DFT results

We ran rVV10 on Bi<sub>3</sub>SbS<sub>4</sub>Br<sub>4</sub> (space group P1) (+1.2% biaxial strain in the (100) plane) (remark: without LO-TO splitting) and found that its highest zone-center phonon frequency is 292 cm⁻¹. We ran DSH on AlSCl (space group R3m) and found that its theoretical band gap is 6.02 eV. We ran PET-MAD-S 1.6 (machine-learned potential) on Al<sub>7</sub>P<sub>3</sub>As<sub>3</sub>Sb (space group R3m) and found that its lowest optical phonon at the zone centre (negative if imaginary) is 41.50 cm⁻¹, its mean lattice thermal conductivity at 300 K is 32.13 W/(m K), its lattice thermal conductivity across the c axis at 300 K is 39.76 W/(m K), its lattice thermal conductivity along the c axis at 300 K is 16.86 W/(m K) and its mean lattice thermal conductivity at 300 K with a single isotope of each element is 32.30 W/(m K). We ran HSE06 on KLaZr2O6 (space group P4/mmm) and found that its formation energy is -3.38 eV per atom. When VW<sub>2</sub> (space group I4/mmm) is calculated with LDA, the density of states within about 0.2 eV of the Fermi level is 0.418 states/eV per atom and the mean Fermi velocity is 7.502 10⁵ m/s. We ran LDA on ordered In<sub>0.6</sub>Al<sub>0.4</sub>As (space group R3m) (at 3 GPa) and found that its volume is 24.4 Å³ per atom. We ran PET-OMAD-S (machine-learned potential) on L10 AuCu (+2% uniaxial strain along [100]) and found that its lowest optical phonon at the zone centre (negative if imaginary) is 146.4 cm⁻¹. When NiAs-type MgTe (+1% biaxial strain in the (0001) plane) is calculated with AM05, the volume is 26.3 Å³ per atom. In experiments on unstrained MgTe (P63mc), the volume is 33.00 Å³/atom (diffraction). We ran HSE06+D3 on AuSbS<sub>2</sub> (space group Pm) and found that its theoretical band gap is 1.47 eV. When SeO<sub>3</sub> (space group P2<sub>1</sub>/c) is calculated with optPBE-vdW, the volume is 15.4 Å³ per atom. Experiment gives SeO3 (P-421c) a volume of 15.32 Å³/atom (diffraction). When Ba2AuSi (space group R3m) is calculated with HSE06, the lowest optical phonon at the zone centre (negative if imaginary) is 61.94 cm⁻¹. When B2 RuGa (space group Pm-3m) is calculated with HLE17, the density of states within about 0.4 eV of the Fermi level is 0.853 states/eV per atom. We ran r2SCAN on TiV<sub>2</sub>Ga<sub>3</sub> (space group Cmmm) (+2.4% uniaxial strain along [010], other dimensions held) and found that its density of states within about 0.2 eV of the Fermi level is 0.506 states/eV per atom, its energy relative to the unstrained cell is 5.149 meV/atom and its uniaxial stress, positive in tension is 4.732 GPa. When ordered In<sub>0.25</sub>Ga<sub>0.5</sub>Al<sub>0.25</sub>Sb<sub>0.5</sub>As<sub>0.5</sub> (space group Amm2) is calculated with PBEsol, the bulk modulus is 56 GPa. We ran r2SCAN+SOC on BaRh<sub>2</sub>Cu<sub>3</sub> (space group P6/mmm) and found that its volume is 16.7 Å³ per atom. We ran HISS+SOC on ordered In<sub>0.8</sub>Ga<sub>0.2</sub>P<sub>0.6</sub>As<sub>0.4</sub> (space group R3m) and found that its theoretical band gap is 0.89 eV. We ran vdW-DF3-opt2 on Mg<sub>2</sub>Cd<sub>2</sub>BeSe<sub>5</sub> (space group Imm2) and found that its volume is 25.2 Å³ per atom. We ran GW (G₀W₀@r2SCAN) on C<sub>2</sub>H<sub>3</sub>AgClN (space group P2<sub>1</sub>/m) and found that its theoretical band gap is 5.68 eV. We ran r2SCAN0 on Cd<sub>6</sub>SeTe<sub>5</sub> (space group P3m1) and found that its volume is 33.7 Å³ per atom. We ran PBEsol on Ag2ZnSiS4 (space group I-4) and found that its volume is 20.2 Å³ per atom. When Sr<sub>2</sub>Cd<sub>2</sub>In<sub>6</sub>O<sub>12</sub>Te (space group Fmm2) is calculated with r2SCAN, the mean electron effective mass is 0.30 electron masses. When AgHfPO<sub>5</sub> (space group C2/c) is calculated with r2SCAN, the bulk modulus is 102 GPa. When InAl<sub>2</sub>P<sub>2</sub>Sb (space group I-4m2) is calculated with r2SCAN, the volume is 25.0 Å³ per atom. When PoCl (space group C2/m) (+0.75% biaxial strain in the (001) plane) is calculated with r2SCAN+D3(BJ), the theoretical band gap is 0.65 eV.